DFT results

At the r²SCAN level, LaMgPd (P-62m) shows a formation energy per atom of -0.66 eV/atom.
According to r²SCAN, WReFe (P3m1) has a cell volume per atom of 14.4 Å³ per atom.
According to r2SCAN+rVV10, hexagonal elpasolite Cs2NaAlF6 (R-3m) has a static dielectric constant κ of 5.8.
According to GGA-PBEsol, Sc2BC2 (I4/mmm) has a resistivity of a square wire of width 8 nm at 300 K of 17.3 uOhm cm.
According to r2SCAN+D4, orthorhombic Sb2S3 has a cell volume per atom of 24.9 Å³ per atom. Measurements on it find a volume of 24.37 Å³/atom (diffraction).
According to r²SCAN, cubic perovskite RbCaF3 has a clamped-ion dielectric permittivity ε(∞) of 2.08, a lowest Γ-point optical vibrational wavenumber of 65 cm-1, a highest zone-centre vibrational frequency including the LO shift of 500 cm-1 and a mean infrared-active phonon frequency of 72 cm-1.
At the r2SCAN+rVV10 level, ZrSn2SeS5 (P3m1) shows a calculated energy gap of 0.78 eV.
According to r2SCAN+rVV10, Mg6Al6Ge4S19 (Pm) has a cell volume per atom of 21.0 Å³ per atom.
According to r²SCAN, Sr2Hg3Pb (P3m1) has a net magnetization of 0.00 μB per atom.
At the HSE level, LiLa2FeO6 (R-3) shows a calculated min. direct gap of 2.86 eV.
At the r2SCAN+rVV10 level, Li2BeF4 (Ama2) (remark: without LO-TO splitting) shows a highest phonon wavenumber at q = 0 (without LO–TO splitting) of 868 cm-1.
At the r²SCAN level, Li3Au3GeSb2 (Imm2) shows a cell volume per atom of 20.1 Å³ per atom.